ScBi2GaO6 in R3 by PET-OMat-S (machine-learned potential) (remark: without LO-TO splitting) -> highest phonon wavenumber at q = 0 (without LO–TO splitting) 637 cm⁻¹
Ge4Si in I-4m2 by revTPSS -> atomic volume 22.5 Å3/atom
tetragonal HfWO4 in P4/mmm, No. 123 by AM05 -> atomic volume 10.2 Å3/atom
trigonal In5GaP6 in P3m1, No. 156, +1.5% [0001] uniaxial strain by DFT (PBEsol) -> average Poisson strain -0.340 %
trigonal CsScMo2O8 (cesium scandium molybdate) in P-3m1, No. 164 by DFT (PBE) -> C33 17.31 GPa, C44 11.77 GPa, Voigt-Reuss-Hill Poisson ratio ν_VRH 0.232, isotropic aggregate VP 3.629 km s⁻¹, polycrystalline transverse sound velocity 2.143 km s⁻¹, θD from elastic constants 256.4 K
c-zirconia, under an applied pressure of 6 GPa by PBE0 -> calculated smallest direct gap 6.242 eV [experiment: ZrO2 (monoclinic, P21/c) at ambient pressure: smallest direct gap 5.3 eV (electron energy loss spectroscopy)]
orthorhombic Ga4P2AsSb in Amm2, No. 38, -1.5% [100] uniaxial strain by GFN1-xTB (tight binding) -> atomic volume 24.2 Å3/atom
rock salt silver chloride, shear strain of +3% between the [001] and [110] directions by DFT (PBEsol) -> E(ε) − E(0) 0.259 meV per atom, τ_shear 0.141 GPa
tetragonal LiCuBr2 in P-4m2, No. 115 by B3PW91 -> calculated band-gap energy 3.00 eV
AlGaP2 in P-4m2 by DFT-LDA (remark: without LO-TO splitting) -> highest phonon wavenumber at q = 0 (without LO–TO splitting) 440 cm⁻¹
tetragonal SmPdGa3 in I-4m2, No. 119 by DFT (PBE) -> atomic volume 19.8 Å3/atom
orthorhombic ZrSiO4 (zirconium silicate) in Pmc2_1, No. 26 by MACE-MPA-0 (machine-learned potential) -> atomic volume 11.3 Å3/atom [experiment: ZrSiO4 (I41/amd): volume 10.99 Å³/atom (diffraction)]
PbI2, sheet, +1% biaxial strain in its plane by DFT (PBE) (remark: without LO-TO splitting) -> highest phonon wavenumber at q = 0 (without LO–TO splitting) 112 cm⁻¹
tetragonal ZrSiS (zirconium silicon sulfide) in P4/nmm, No. 129, -1.2% biaxial strain parallel to (001) by MACE-MPA-0+D3(BJ) (machine-learned potential) -> atomic volume 16.0 Å3/atom [experiment: unstrained ZrSiS (P4/nmm): volume 16.86 Å³/atom (diffraction)]
In3Na5O4 in C2/m by DFT (PBEsol) -> mean bond length between the Na site and its 2 nearest neighbours 2.390 Å
hexagonal TiMoN2 in P6_3/mmc, No. 194, -3% biaxial strain parallel to (0001) by AM05 -> calculated band-gap energy 0.00 eV
hexagonal CaGa2 in P6_3/mmc, No. 194, ε_biax = +2% in the (0001) plane, all other strains zero by PET-OMat-S (machine-learned potential) -> lowest Γ-point phonon frequency excluding acoustic modes (imaginary reported as negative) 97.64 cm⁻¹
Zr2AlC MAX phase in P6_3/mmc, No. 194 by DFT (PBEsol) -> formation energy -0.71 eV/atom
monoclinic WCrO6 in P2_1, No. 4, shear strain of +3.6% between the [001] and [100] directions by DFT (PBEsol) -> calculated smallest direct gap 1.246 eV
CuCrS2 in R3m, +3% biaxial strain in the (0001) plane by DFT-LDA -> largest on-site spin moment 2.930 μ_B, E(ε) − E(0) 13.21 meV per atom, mean biaxial stress (tension positive) 4.545 GPa [experiment: unstrained CuCrS2 (R3m): ordered moment 2.37 μB (for Cr, by neutron diffraction)]
trigonal Sn2GePb in P3m1, No. 156 by DFT (PBE) (remark: without LO-TO splitting) -> highest phonon wavenumber at q = 0 (without LO–TO splitting) 191 cm⁻¹
cubic YScFe4 in F-43m, No. 216, ε_biax = -1.5% in the (001) plane, all other strains zero by DFT (PBEsol) -> density of states N(E) averaged over approximately EF ± 0.2 eV 0.767 states/eV per atom, spin polarization P close to the Fermi level 8.55 %, largest on-site spin moment 1.551 μ_B, E(ε) − E(0) 6.047 meV per atom, mean biaxial stress (tension positive) -4.871 GPa
tetragonal Li4AgCl5 in I4/mmm, No. 139 by r2SCAN meta-GGA -> calculated band-gap energy 2.36 eV
tetragonal Fe7Co4Ni3 in P4/mmm, No. 123, -1.5% [001] uniaxial strain by DFT (PBEsol) (remark: doubtful) -> E(ε) − E(0) 0.528 meV per atom
monoclinic Y2ScInN4 in Cm, No. 8 by PET-OMAD-S+D3(BJ) (machine-learned potential) -> atomic volume 12.8 Å3/atom
trigonal Ge2SeCTe5 in P3m1, No. 156 by rVV10 -> atomic volume 27.0 Å3/atom
monoclinic Cr3AgO6 in C2/m, No. 12 by PBE+U -> net magnetization 0.70 μB per atom
tetragonal CsTlFBr in P4mm, No. 99 by PET-MAD-S 1.6 (machine-learned potential) -> lowest Γ-point phonon frequency excluding acoustic modes (imaginary reported as negative) 21.68 cm⁻¹
rhombohedral Zr5C2N3 in R-3m, No. 166, -1.5% biaxial strain parallel to (0001) by PET-OMAD-S (machine-learned potential) -> atomic volume 11.9 Å3/atom
lonsdaleite-type tin, ε_biax = -3% in the (11-20) plane, all other strains zero by PET-OMat-S (machine-learned potential) -> E(ε) − E(0) 19.68 meV per atom, mean biaxial stress (tension positive) -2.931 GPa
cubic SrMoO3 in Pm-3m by HSE06 hybrid DFT -> calculated band-gap energy 0.00 eV
Ge3Sn2Se2Te3 in I4mm, at 2 GPa by DFT (PBE) -> lattice parameter a 4.234 Å, cell length c 30.40 Å, density 6.072 g cm⁻³, mean nearest-neighbor separation 2.807 Å